Hf$_{3}$Ti$_{2}$In in Cmmm, at 1.5 GPa | BLYP | computed bandgap energy: 0.0 eV
RuPdP in P4/nmm | r²SCAN+rVV10 | computed bandgap energy: 0.0 eV
Ta$_{3}$Co$_{2}$In$_{3}$ in P$\bar{6}$2m | MACE-MPA-0 (machine-learned potential) | elastic constant C$_{44}$: 71.87 GPa | Poisson's ratio (Voigt–Reuss–Hill average): 0.332 | isotropic aggregate V$_{P}$: 4.438 km/s | polycrystalline shear wave velocity: 2.227 km/s | θ$_{D}$^el: 288.9 K
Sc$_{4}$PSe$_{3}$ in Pm$\bar{3}$m, +1% biaxial strain in the (111) plane | WC | energy relative to the unstrained structure: 1.653 meV per atom | mean biaxial stress (tension positive): 1.407 GPa
YLuO3 in Pnma, +3% biaxial strain in the (001) plane | DFT-r2SCAN (remark: without LO-TO splitting) | highest Γ-point phonon frequency: 633 cm⁻¹
Ti$_{4}$Ni$_{4}$In$_{2}$BiSb in I$\bar{4}$ | HSEsol | computed bandgap energy: 0.6 eV
NaAgF$_{6}$ in R$\bar{3}$, +2% uniaxial strain along [1-100] | DFT-r2SCAN | static dielectric constant κ: 4
CaPdCu4 in F-43m | DFT (LDA) | E$_{f}$: -0.2 eV per atom
AgGaSe2 in Pmn21 | DFT-r2SCAN | volume per atom: 25 A^3/atom; vs measured: AgGaSe2 (I-42d): volume = 24.42 Å³/atom (diffraction)
In$_{2}$AlNSb$_{2}$ in P3m1, at 4 GPa | DFT-HSE06 | computed bandgap energy: 0.0 eV
LaY$_{3}$Co$_{4}$ in Imm2 | MACE-MPA-0 (machine-learned potential) | volume per atom: 21 A^3/atom
BaCa3P4As4 in Cm | DFT-r2SCAN | polycrystalline shear wave velocity: 2.575 km/s | θ$_{D}$^el: 297.8 K
TiSe$_{2}$ in Pbcn, -2.4% biaxial strain in the (001) plane | GFN1-xTB (tight binding) (remark: doubtful: it relaxed to a cell whose proportions differ from the given one's by over 8%) | volume per atom: 19 A^3/atom; vs measured: unstrained TiSe2 (P-3m1): volume = 21.60 Å³/atom (diffraction)
orpiment (As2S3) in P21/c | DFT (LDA) (remark: doubtful: it relaxed to a cell whose proportions differ from the given one's by over 8%) | computed bandgap energy: 1.2 eV; vs measured: band gap = 2.5 eV (monoclinic)
Ta2V3Mo in R-3m | DFT (LDA) | E$_{f}$: -0.1 eV per atom
Hf$_{2}$Ir$_{2}$BiSb in P$\bar{4}$m2 | MACE-MPA-0 (machine-learned potential) | volume per atom: 22 A^3/atom
KRbLaYTe$_{4}$ in P2/m, +1.6% biaxial strain in the (001) plane, other dimensions held | SOGGA (remark: without LO-TO splitting) | highest Γ-point phonon frequency: 159 cm⁻¹
HfHgSe$_{2}$ in R$\bar{3}$m, on the lattice of HfHgS2 | optB88-vdW | density of states within about 0.2 eV of the Fermi energy: 0.110 states/eV per atom
Ca$_{3}$MgO in Pm$\bar{3}$m | SevenNet-l3i5 (machine-learned potential) | volume per atom: 25 A^3/atom
Ag2HgGeS2Se2 in Fmm2 | DFT-r2SCAN (remark: doubtful: the gap is so narrow that the bands may be inverted) | CBM effective mass: 0.05 m_e
TaMoW$_{8}$ in P$\bar{1}$ | DFT-PBEsol | θ$_{D}$^el: 376.4 K
GaAlAs$_{2}$ in P2/m | GFN1-xTB (tight binding) | volume per atom: 24 A^3/atom
NiCuAl$_{2}$ in P3m1 | DFT-PBEsol | room-temperature resistivity: 8 μΩ cm
ScPt2In in P4/mmm | DFT-PBEsol | density of states within about 0.2 eV of the Fermi energy: 0.432 states/eV per atom | average v$_{F}$: 5.667 10⁵ m/s | Hill-averaged shear modulus G$_{H}$: 49.75 GPa | E$_{VRH}$: 135.2 GPa | elastic constant C$_{11}$: 194.3 GPa | elastic constant C$_{12}$: 158.6 GPa
GeSi3 in P2/m, -1.5% biaxial strain in the (010) plane | DFT-HSE06 | computed bandgap energy: 0.6 eV
InGa$_{5}$B$_{2}$P$_{8}$ in R3m | MS-PBEl (remark: doubtful: it includes the strain energy of another functional's geometry) | E$_{f}$: -0.2 eV per atom
HfTi$_{2}$Ru$_{3}$Fe$_{3}$Ge$_{3}$ in Imm2 | r²SCAN+rVV10 | volume per atom: 13 A^3/atom
RuCu2Al3 in P4/mmm | DFT-PBEsol | room-temperature resistivity: 8 μΩ cm
Mg$_{3}$Cu$_{3}$In in R$\bar{3}$m | MS0 | computed bandgap energy: 0.0 eV
CaFe2O4-type SrIn$_{2}$O$_{4}$, -1.6% biaxial strain in the (001) plane | DFT-r2SCAN | volume per atom: 13 A^3/atom; vs measured: unstrained SrIn2O4 (Pnma): volume = 13.10 Å³/atom (diffraction)
Fe$_{2}$CrCSn in P4/mmm, +3% uniaxial strain along [001], other dimensions held | DFT (LDA) | density of states within about 0.2 eV of the Fermi energy: 0.865 states/eV per atom | spin polarization near the Fermi level: -44.09 % | maximum atom-resolved spin moment: 1.961 Bohr magnetons
CsBa$_{2}$F$_{5}$ in I4/mmm | DFT-r2SCAN | CBM effective mass: 0.50 m_e